Simulation summary

The (001) surface of SrAlSi5O2N7 [P1] was studied in r2SCAN (remark: may be polar), where its surface energy σ equals 2.37 J m⁻². Measurements on GaS (3-layer polytype, R-3m) find a band gap of 2.55 eV (film, room-temperature photoluminescence). Within HSE06, GaS [No. 166] is found to have a computed E$_g$ of 2.41 eV. IrNi$_5$ [No. 12] was studied in r2SCAN, where its shear modulus G equals 106 GPa and its modulus of elasticity in tension equals 277 GPa. Fe3Sn2Ge3 [P-1] was studied in r2SCAN, where its net spin moment equals 0.87 μB per atom. Within r2SCAN, FeMnZr [No. 38] is found to have a crystallographic density D$_x$ of 7.15 g/cm^3, an E$_{hull}$ (compound itself excluded from the hull) of 43 meV atom⁻¹, a cohesion energy of 4.67 eV atom⁻¹ and a D(E$_F$) of 0.60 per eV per atom. In the lab, Al0.5In0.5N (alloy, wurtzite, P63mc) shows an optical gap of 2.56 eV (film, sputtered on sapphire, degenerate n-type 10^20-10^21 cm-3, Burstein-Moss shifted). AlInN$_2$ [No. 26] was studied in HSE06, where its computed E$_g$ equals 2.51 eV. Within PBEsol, H$_4$HfNb$_2$ [No. 88] is found to have a formation energy per atom of -0.37 eV atom⁻¹. A (01-12)-oriented surface of geikielite (MgO$_3$Ti) [No. 148] was studied in r2SCAN, where its surface energy σ equals 1.34 J m⁻². Within r2SCAN, SZr$_3$(041) [No. 63] is found to have an electron work function of 3.64 eV. In experiments on PoY (Fm-3m), the volume is 30.53 Å³/atom (diffraction). Within r2SCAN, PoY [No. 225] is found to have a cell volume per atom of 31.8 Å^3/atom. CdPd$_{15}$Th$_4$ [No. 123] was studied in r2SCAN, where its formation energy per atom equals -0.85 eV atom⁻¹. Within r2SCAN, C$_2$Th$_3$Tl(20-21) [No. 194] is found to have a surface energy σ of 1.18 J m⁻². Co$_2$HO$_5$P [No. 58] was studied in r2SCAN+U+rVV10, where its B$_0$ equals 99 GPa. C$_2$H$_6$Se$_2$ [No. 43] was studied in r2SCAN+D4, where its B$_0$ equals 8 GPa. The (311) surface of BiGaO4 [Cmmm] was studied in r2SCAN, where its IP equals 6.00 eV. GeS$_4$Zn$_2$ [No. 31] was studied in r2SCAN, where its net spin moment equals 0.00 μB per atom. Within r2SCAN+U, CrAsO4 [Pnma] is found to have a cell volume per atom of 11.2 Å^3/atom. Mg$_8$PdPt$_2$ [No. 12] was studied in r2SCAN (remark: the crystal is unstable), where its reaction energy for release of solid Mg equals -0.26 eV per Mg atom. Within r2SCAN+U+rVV10, Fe$_{19}$O$_{48}$Si$_{12}$ [No. 2] is found to have a formation energy per atom of -2.26 eV atom⁻¹. The (111) surface of MgWRu2 [Fm-3m] was studied in r2SCAN, where its surface energy σ equals 2.96 J m⁻². PbLa2Br2 [P-3m1] was studied in HSE06, where its computed E$_g$ equals 0.48 eV. MgSb2Te4 [R-3m] was studied in HSE06, where its computed smallest direct gap equals 0.77 eV and its computed band gap with SOC equals 0.46 eV. BaO$_{13}$Ti$_6$ [No. 2] was studied in r2SCAN+U, where its formation energy per atom equals -3.34 eV atom⁻¹. F$_6$NiPt [No. 148] was studied in r2SCAN+U, quasi-harmonic to first order, where its directionally averaged coefficient of linear thermal expansion α$_L$ at room temperature from r2SCAN+U equals 16.2 ppm/K, its average linear CTE (300–1000 K, r2SCAN+U) equals 18.2 ppm/K, its Grüneisen γ (r²SCAN+U, 300 K) equals 0.75 and its product of volumetric thermal expansion coefficient and isothermal bulk modulus at room temperature (r2SCAN+U) equals 2.07 MPa/K.